Simulation summary

| formula | space group | system | theory | result | experiment |
|---|---|---|---|---|---|
| ordered Ga₀.₂₅Al₀.₇₅N | P4̄3m | substitutional O impurity at the N site (O_N), on 1 of 16 sublattice sites | GGA-PBEsol | lattice parameter a 4.412 angstrom; average nearest-neighbor distance at the 4-coordinate dopant site 1.982 angstrom; lattice volume change on a per-atom basis 0.372 % | - |
| vanadium(IV) selenide | P3̄m1 | two-dimensional (2D) nanosheet, 3-layer slab | DFT-LDA | work function 5.35 eV | VSe2 (P-3m1): work function 5 eV (film, 1 layer, 300 K, synchrotron photoemission) |